First-principles data

We ran DFT-HSE06 on Zr₂C [P3̄m1] and found that its electronic density of states near the Fermi level (within about 0.2 eV) is 0.415 states/eV per atom and its ⟨vF⟩ is 4.225 10⁵ m/s.

When ordered Sn₀.₄Ge₀.₆S [Immm] is calculated with revTPSS (remark: doubtful: it includes the strain energy of another functional's geometry), the formation energy is -0.3 eV/atom.

When a freestanding sheet of YI₃ is calculated with DFT-r2SCAN, the me* is 0.63 m_0.

We ran DFT (LDA) on fcc Ir [Fm3̄m] ((110) plane strained biaxially by +3%, remaining dimensions unchanged) and found that its electronic density of states near the Fermi level (within about 0.2 eV) is 0.973 states/eV per atom, its ⟨vF⟩ is 7.482 10⁵ m/s, its strain energy is 69.47 meV atom⁻¹ and its average in-plane stress (tensile positive) is 24.80 GPa.

We ran DFT-PBEsol on PbCu₆ [R3̄m] and found that its volume per atom is 14 A^3/atom.

When elpasolite InNaCs₂Br₆ is calculated with DFT-HSE06, the volume per atom is 36 A^3/atom.

We ran DFT-PBEsol on ordered Si₂.₅Ge₀.₅N₄ [Cc] and found that its a is 7.823 Å, its unit cell dimension b is 13.60 Å, its lattice constant c is 5.689 Å, its crystallographic density Dx is 3.567 g cm⁻³, its mean NN distance is 1.739 Å and its conventional-cell β is 90.61 °.

When Al₂TlZr [P4/mmm] is calculated with vdW-DF2 (remark: without LO-TO splitting), the maximum zone-center phonon frequency (no LO-TO splitting) is 226 cm⁻¹.

We ran DFT (LDA) on RhCo₃Pt₂ [Pmm2] (remark: doubtful: it includes the strain energy of another functional's geometry) and found that its formation energy is 0.1 eV/atom.

When PbC₂O₄ [C2/c] (+0.8% (010) biaxial strain) is calculated with r2SCAN+rVV10, the calculated direct band gap is 3.219 eV.

When PbCd2Se3 [P21/m] is calculated with M06-SX, the calculated direct band gap is 1.674 eV.

We ran DFT-r2SCAN on Cd₆Zn₄SeSTe₈ [P1] (+1% (001) biaxial strain) and found that its first-shell S bond distance (max.) is 2.609 Å and its lattice strain Δd/d0 of the (001) planes is -1.092 %.

When C₁₄H₁₄N₄O₆ [P1̄] (uniaxially strained by +3% along [100], zero transverse strain) is calculated with HSE06+D3(BJ), the calculated direct band gap is 3.549 eV.

We ran DFT-HSE06 on Cd4HgS5 [R-3m] (on the lattice of Pb4HgS5) and found that its calculated band-gap energy is 0.5 eV.

When MoTe₂ [P6̄m2] (under 2 GPa) is calculated with DSH, the optical absorption threshold at 10 per micron is 1.674 eV, the 589 nm reflectivity is 46.79 %, the optical extinction coefficient at a wavelength of 589 nm is 1.524, the n(193 nm) is 1.204 and the optical extinction coefficient at a wavelength of 193 nm is 2.019. Measurements on MoTe2 (2H, P63/mmc) at ambient pressure find a refractive index of 4.84 (at 1550 nm, in the basal plane, spectroscopic ellipsometry).

We ran AM05 on ZnCaSeTe [R3m] (remark: doubtful: the cell is unstable against strain in DFT) and found that its elastic modulus C11 is 42.39 GPa, its elastic modulus C12 is 25.13 GPa, its elastic modulus C13 is 26.56 GPa, its elastic modulus C33 is 85.30 GPa and its elastic modulus C44 is -9.23 GPa.

When Ni₅Ru₄ [I4/mmm] (lattice parameters set to Ru₄Ir₅ values) is calculated with SevenNet-l3i5 (machine-learned potential), the elastic modulus C44 is 48.77 GPa, the Poisson's ratio from the Hill-averaged bulk and shear moduli is 0.325, the isotropic aggregate VP is 4.006 km/s, the transverse elastic wave velocity in the polycrystal is 2.041 km/s and the elastic Debye temperature θD is 280.9 K.

We ran optB88-vdW on C₂₄H₁₂Cl₄N₄O₂S₈ [P1̄] (under 0.5 GPa) and found that its electronic density of states near the Fermi level (within about 0.4 eV) is 0.077 states/eV per atom.

When GdPd3B [Pm-3m] is calculated with TASK, the electronic density of states near the Fermi level (within about 0.2 eV) is 0.552 states/eV per atom, the spin polarisation of the electronic states near the Fermi level is -1.45 % and the largest single-site spin moment (m_max) is 6.803 μ_B.

When RuN₃O₃Br [P6₃mc] is calculated with EV93, the calculated direct band gap is 1.207 eV.

When BiScPb₂O₆ [Fm3̄m] (lattice parameters set to Ba₂ScBiO₆ values) is calculated with DFT-HSE06, the calculated band-gap energy is 3.4 eV.

When NiPt₂Ge₃ [R3m] is calculated with r2SCAN+rVV10, the formation energy is -0.2 eV/atom.

We ran CAM-B3LYP on Cs2NaMnH6 [P-3m1] (spins parallel) and found that its largest single-site spin moment (m_max) is 2.096 μ_B.

When rock-salt GeC is calculated with DFT-r2SCAN, the volume per atom is 10 A^3/atom.

We ran DFT-r2SCAN on Ni₈LaCaSr₂ [R3m] and found that its volume per atom is 16 A^3/atom.

We ran DFT-PBEsol on CdGaPTe [R3m] and found that its volume per atom is 26 A^3/atom.

When SnPb₂CdS₄ [C2/m] is calculated with DFT-PBEsol, the formation energy is -0.5 eV/atom.

When AuCu2Ag [P4/mmm] is calculated with DFT-HSE06, the lowest Γ-point phonon frequency excluding acoustic modes (imaginary reported as negative) is 95.21 cm⁻¹.

We ran DFT-PBEsol on ordered In₀.₅Ga₀.₅P [R3m] (ordered R3m structure with 38% unlike-atom pairs) and found that its energy relative to the R3m ordering with 25% unlike pairs is 0.329 meV atom⁻¹.

When Rh₂HfP₂ [P3̄m1] is calculated with rMS-RPBEl, the electronic density of states near the Fermi level (within about 0.2 eV) is 0.457 states/eV per atom.

We ran r2SCAN+rVV10 on GaNi₅Se₂ [I4/mmm] (-1% (001) biaxial strain) and found that its a is 3.513 Å, its lattice constant c is 18.49 Å, its crystallographic density Dx is 7.583 g cm⁻³, its mean NN distance is 2.347 Å, its distance from gallium to the closest atom in its first coordination shell is 2.484 Å and its first-shell Ga bond distance (max.) is 2.503 Å.

We ran rSCAN on AlAgSiTe₂Se₂ [P1] and found that its calculated band-gap energy is 1.9 eV.